Formula & Space group & Case & observed & Method & Remark & Calculated smallest valence-to-conduction band gap at the same k-point [eV] \\
\hline
NaCl-type caesium iodide & - & (001) facet, 7.6 Å slab & bulk CsI (Pm-3m): band gap = 6.2 eV & DFT-LDA & - & 4.327 \\
Al$_{2}$GeO$_{7}$Si & Cm, no. 8 & (010) facet, 11.8 Å slab & - & GGA-PBEsol & - & 3.025 \\
ordered Ga$_{0.25}$Al$_{0.75}$Sb & R3m, no. 160 & (11-20) facet, 6.5 Å slab & - & BLYP+D3 & doubtful: the gap is so narrow that the bands may be crossed or inverted & 0.264 \\
ordered Ga$_{0.75}$Al$_{0.25}$As & Cm, no. 8 & (010) facet, 4.1 Å slab & Ga0.75Al0.25As (alloy, F-43m): band gap = 1.81 eV (film, 300 K, direct, reflectivity) & GGA-PBEsol & - & 1.827 \\
anatase HfO2 & I41/amd & (110) surface, 7.1 Å film & bulk HfO2 (monoclinic, P21/c): smallest direct gap = 5.61 eV (powder, 300 K, diffuse reflectance) & HSE06@PBE & - & 5.012 \\
rutile tin(IV) oxide & - & - & band gap = 3.47 eV (298 K) & PW91 & - & 1.021 \\
GaS (gallium monosulfide) & R-3m, no. 166 & 2D slab, 2-layer & GaS (3-layer polytype, R-3m): band gap = 2.55 eV (film, room-temperature photoluminescence) & PBE+D3(BJ) & - & 2.095 \\
Hf2P2S & P-3m1 & (10-11) surface, 6.2 Å film & - & HSE06@PBE & - & 1.239 \\
Sb$_{2}$Te$_{3}$ (antimony tritelluride) & R-3m, no. 166 & 2D slab, 2-layer & - & HSE & - & 0.618 \\
InScAl2O6 & P21/c & - & - & r2SCAN+rVV10 & - & 2.831 \\
M'-yttrium orthotantalate & P2/c, no. 13 & (010) facet, 5.4 Å slab & bulk YTaO4 (C2/c): band gap = 5.0 eV (transmittance) & PW91 & - & 4.636 \\
γ-lithium metaaluminate & - & - & - & HSE06@PBE & - & 6.263 \\